{"compound": "tetragonal gold(I) fluoride", "space_group": "I4₁/amd", "method": "hybrid DFT (HSE06)", "calculated bandgap energy [eV]": 1.6}
{"compound": "orthorhombic Sm₃FeO₆", "space_group": "Cmc2₁", "method": "hybrid DFT (HSE06)", "remark": "4f levels left out", "calculated bandgap energy [eV]": 4.3}
{"compound": "monoclinic Ba₅InTe₆", "space_group": "C2/m", "method": "hybrid DFT (HSE06)", "calculated bandgap energy [eV]": 0.5}
{"compound": "monoclinic La₆Ga₁₁NbO₂₈", "space_group": "C2", "measured": "La3Ga5.5Nb0.5O14 (Ca3Ga2Ge4O14 type, trigonal (also called orthorhombic in the paper), P321): band gap = 3.95 eV (powder, 300 K, UV-vis absorption)", "method": "hybrid DFT (HSE06)", "calculated bandgap energy [eV]": 5.0}
{"compound": "tetragonal CrMnNi₁₄", "space_group": "P4/mmm", "method": "DFT (r2SCAN)", "calculated bandgap energy [eV]": 0.0}
{"compound": "Mg2Co5SnB2", "space_group": "P4/mbm", "method": "DFT (r2SCAN)", "calculated bandgap energy [eV]": 0.0}
{"compound": "triclinic MnSb₃(PO₄)₆", "space_group": "P1", "method": "hybrid DFT (HSE06)", "calculated bandgap energy [eV]": 3.2}
{"compound": "trigonal Rb₂KRhCl₆", "space_group": "P3̄m1", "method": "r2SCAN+rVV10", "calculated bandgap energy [eV]": 2.1}
{"compound": "monoclinic AcCuPuO₆", "space_group": "C2", "method": "DFT (r2SCAN)", "calculated bandgap energy [eV]": 1.0}
{"compound": "YMoN3", "space_group": "Ama2", "method": "DFT (r2SCAN)", "calculated bandgap energy [eV]": 1.3}
{"compound": "Rb2NaBP2", "space_group": "C2/m", "method": "hybrid DFT (HSE06)", "calculated bandgap energy [eV]": 2.5}
{"compound": "LaAgOS", "space_group": "P4/nmm", "method": "hybrid DFT (HSE06)", "calculated bandgap energy [eV]": 2.4}
{"compound": "triclinic K₂Np₃O₈(TeO₃)₂", "space_group": "P1̄", "method": "hybrid DFT (HSE06)", "calculated bandgap energy [eV]": 3.3}
{"compound": "orthorhombic C₄H₄O₆Pb", "space_group": "P2₁2₁2₁", "method": "hybrid DFT (HSE06)", "calculated bandgap energy [eV]": 5.3}
{"compound": "trigonal Bi₃AuSe₂", "space_group": "P3̄m1", "method": "hybrid DFT (HSE06)", "calculated bandgap energy [eV]": 0.0}
{"compound": "rhombohedral CaYAsSe", "space_group": "R3m", "method": "hybrid DFT (HSE06)", "calculated bandgap energy [eV]": 1.1}